r2SCAN run on orthorhombic AuCoNbY (No. 38), under 6 GPa finished: density of states within about 0.2 eV of the Fermi energy = 0.446 states/eV per atom, average Fermi velocity = 3.839 10⁵ m/s
r2SCAN run on hexagonal Ru9Mo (No. 187), -1% (0001) biaxial strain finished: density of states within about 0.2 eV of the Fermi energy = 0.815 states/eV per atom, mean biaxial stress (tension positive) = -7.137 GPa
rev-vdW-DF2 run on Ge2Ga2Te5 (P-3m1) finished: density of states within about 0.2 eV of the Fermi energy = 0.396 states/eV per atom
PBEsol run on Ba2Bi (I4/mmm) finished: density of states within about 0.2 eV of the Fermi energy = 0.690 states/eV per atom
PBEsol run on orthorhombic GaCo2Fe (No. 65), +1% (001) biaxial strain (remark: doubtful) finished: density of states within about 0.2 eV of the Fermi energy = 0.362 states/eV per atom, spin polarisation in the vicinity of the Fermi level = 24.80 %
LDA run on trigonal CdSiAs2 (cadmium silicon arsenide) (No. 156) finished: density of states within about 0.2 eV of the Fermi energy = 0.357 states/eV per atom, average Fermi velocity = 4.178 10⁵ m/s
PW91 run on tetragonal BiFeZr2Te2 (No. 115) finished: density of states within about 0.2 eV of the Fermi energy = 0.773 states/eV per atom, spin polarisation in the vicinity of the Fermi level = -11.95 %, maximum local spin moment = 2.459 μB
PW91 run on rhombohedral NbWCSi (No. 160) finished: density of states within about 0.2 eV of the Fermi energy = 0.789 states/eV per atom, average Fermi velocity = 3.844 10⁵ m/s
PBE run on tetragonal MnNaP (No. 129), -1.5% (100) biaxial strain finished: density of states within about 0.2 eV of the Fermi energy = 0.495 states/eV per atom, spin polarisation in the vicinity of the Fermi level = -33.45 %, maximum local spin moment = 1.400 μB; vs observed: unstrained MnNaP (P4/nmm): ordered moment = 3.63 μB (for Mn, at 15 K, by neutron diffraction)
PBE run on monoclinic ordered NiGe0.25Si0.75 (No. 6) finished: density of states within about 0.2 eV of the Fermi energy = 0.298 states/eV per atom
PBE+D3(BJ) run on trigonal MoPtS2Te2 (No. 156) finished: density of states within about 0.2 eV of the Fermi energy = 0.456 states/eV per atom
PBE+SOC run on tetragonal TaGe2 (tantalum digermanide) (No. 139), using the MoGe2 cell parameters finished: density of states within about 0.2 eV of the Fermi energy = 0.253 states/eV per atom, average Fermi velocity = 8.127 10⁵ m/s
rSCAN run on trigonal SnSi5 (No. 156), using the GeSi5 cell parameters finished: density of states within about 0.2 eV of the Fermi energy = 0.058 states/eV per atom
PBEsol run on orthorhombic Ti6BC3 (No. 38), using the Mo6BC3 cell parameters finished: density of states within about 0.2 eV of the Fermi energy = 0.712 states/eV per atom
r2SCAN run on monoclinic TiSnPb2S6 (No. 6) finished: density of states within about 0.2 eV of the Fermi energy = 0.087 states/eV per atom
PBE run on tetragonal AlAgPtIr (No. 99), using the CoPtAgAl cell parameters finished: density of states within about 0.2 eV of the Fermi energy = 0.535 states/eV per atom, average Fermi velocity = 5.169 10⁵ m/s, ħω_p (directional average) = 5.564 eV, bare in-plane plasma frequency ωp,ab = 5.993 eV, Drude ħω_p (c-axis component) = 4.588 eV, directionally averaged resistivity–mean free path product = 9.913 10⁻¹⁶ Ω m²